We ran Boltzmann equation in r2SCAN on β-beryllium oxide and found that its ratio of maximum to minimum directional lattice thermal conductivity at 300 K from the Boltzmann transport equation with the r2SCAN functional is 1.84, its lowest directional κL at 300 K (r2SCAN, phonon BTE) is 160.80 W/(m K), its mean fractional phonon linewidth ⟨Γ/ω⟩ at T = 300 K from r²SCAN is 0.3 % and its r2SCAN BTE lattice thermal conductivity at 300 K, averaged over x, y and z is 206.08 W/(m K). In experiments on BeO (beryllia, P63mc), the thermal conductivity is 260 W/(m K) (298 K).

When AgCuAl₂Te₄ in I4̄, No. 82 is calculated with Boltzmann equation in r2SCAN+rVV10, the ratio of maximum to minimum directional lattice thermal conductivity at 300 K from the Boltzmann transport equation with the r2SCAN functional is 1.23, the lowest directional κL at 300 K (r2SCAN, phonon BTE) is 3.40 W/(m K), the mean phonon Γ/ω (r2SCAN+vdW, 300 K) is 1.6 % and the r2SCAN BTE lattice thermal conductivity at 300 K, averaged over x, y and z is 3.92 W/(m K).

When CdIn₄Sb₄Se in R3m, No. 160 is calculated with Boltzmann equation in r2SCAN+rVV10 (remark: without scattering by electrons), the ratio of maximum to minimum directional lattice thermal conductivity at 300 K from the Boltzmann transport equation with the r2SCAN functional is 1.12, the lowest directional κL at 300 K (r2SCAN, phonon BTE) is 6.10 W/(m K) and the r2SCAN BTE lattice thermal conductivity at 300 K, averaged over x, y and z is 6.58 W/(m K).

When Ca₂Sc₂Sn₂O in I4/mmm, No. 139 is calculated with Boltzmann equation in r2SCAN (remark: without scattering by electrons; metallic, and in good metals electrons carry most of the heat; the lattice part leaves out scattering by electrons, so may be too high), the ratio of maximum to minimum directional lattice thermal conductivity at 300 K from the Boltzmann transport equation with the r2SCAN functional is 3.58, the lowest directional κL at 300 K (r2SCAN, phonon BTE) is 1.99 W/(m K), the r2SCAN BTE lattice thermal conductivity at 300 K, averaged over x, y and z is 5.41 W/(m K) and the direction-averaged κL (r2SCAN, 300 K, 20 nm grains) is 2.47 W/(m K).

When chalcopyrite ZnSiAs2 in I-42d is calculated with Boltzmann equation in r2SCAN, the ratio of maximum to minimum directional lattice thermal conductivity at 300 K from the Boltzmann transport equation with the r2SCAN functional is 1.08, the lowest directional κL at 300 K (r2SCAN, phonon BTE) is 20.80 W/(m K), the mean fractional phonon linewidth ⟨Γ/ω⟩ at T = 300 K from r²SCAN is 0.5 % and the r2SCAN BTE lattice thermal conductivity at 300 K, averaged over x, y and z is 21.98 W/(m K). In the lab, it shows a thermal conductivity of 14 W/(m K) (300 K).

We ran Boltzmann equation in r2SCAN on CaIn₁₀O₁₆ in R3m, No. 160 and found that its ratio of maximum to minimum directional lattice thermal conductivity at 300 K from the Boltzmann transport equation with the r2SCAN functional is 1.10, its lowest directional κL at 300 K (r2SCAN, phonon BTE) is 5.34 W/(m K), its mean fractional phonon linewidth ⟨Γ/ω⟩ at T = 300 K from r²SCAN is 1.8 % and its r2SCAN BTE lattice thermal conductivity at 300 K, averaged over x, y and z is 5.71 W/(m K).

We ran Boltzmann equation in r2SCAN+rVV10 on CdIn₂SnAs₄ in I4̄2m, No. 121 (remark: without scattering by electrons) and found that its ratio of maximum to minimum directional lattice thermal conductivity at 300 K from the Boltzmann transport equation with the r2SCAN functional is 1.02, its lowest directional κL at 300 K (r2SCAN, phonon BTE) is 12.05 W/(m K) and its direction-averaged lattice thermal conductivity κL at 300 K from dispersion-corrected r2SCAN is 12.24 W/(m K).

When TiSn₉O₂₀ in C2/m, No. 12 is calculated with Boltzmann equation in r2SCAN, the ratio of maximum to minimum directional lattice thermal conductivity at 300 K from the Boltzmann transport equation with the r2SCAN functional is 1.40, the κ_lat along the lowest-conductivity axis (T = 300 K, r²SCAN) is 20.0 W/(m K), the average relative linewidth ⟨Γ/ω⟩ at 300 K from the r2SCAN phonon Boltzmann equation is 0.97 % and the r2SCAN BTE lattice thermal conductivity at 300 K, averaged over x, y and z is 23.84 W/(m K).

When Th3P4-type hafnium(IV) nitride is calculated with Boltzmann equation in r2SCAN, the ratio of maximum to minimum directional lattice thermal conductivity at 300 K from the Boltzmann transport equation with the r2SCAN functional is 1.00, the lowest directional κL at 300 K (r2SCAN, phonon BTE) is 6.77 W/(m K) and the mean fractional phonon linewidth ⟨Γ/ω⟩ at T = 300 K from r²SCAN is 1.4 %.

We ran Boltzmann equation in r2SCAN on rutile-type PdF2 in P42/mnm (remark: without scattering by spins) and found that its ratio of maximum to minimum directional lattice thermal conductivity at 300 K from the Boltzmann transport equation with the r2SCAN functional is 1.57, its lowest directional κL at 300 K (r2SCAN, phonon BTE) is 9.11 W/(m K) and its average lattice thermal conductivity at 300 K (r2SCAN) is 10.8 W/(m K).

We ran Boltzmann equation in r2SCAN on Re₄As₆Se₃ in R3m, No. 160 (remark: without scattering by electrons) and found that its ratio of maximum to minimum directional lattice thermal conductivity at 300 K from the Boltzmann transport equation with the r2SCAN functional is 1.03, its lowest directional κL at 300 K (r2SCAN, phonon BTE) is 12.60 W/(m K) and its average lattice thermal conductivity at 300 K (r2SCAN) is 12.73 W/(m K).

We ran Boltzmann equation in r2SCAN+rVV10 on Bi₂Te in P3̄m1, No. 164 (remark: without scattering by electrons) and found that its ratio of maximum to minimum directional lattice thermal conductivity at 300 K from the Boltzmann transport equation with the r2SCAN functional is 2.94, its minimum over directions of the lattice thermal conductivity (LTC) at 300 K using r²SCAN with a dispersion correction is 0.687 W/(m K) and its r2SCAN BTE lattice thermal conductivity at 300 K, averaged over x, y and z is 1.58 W/(m K).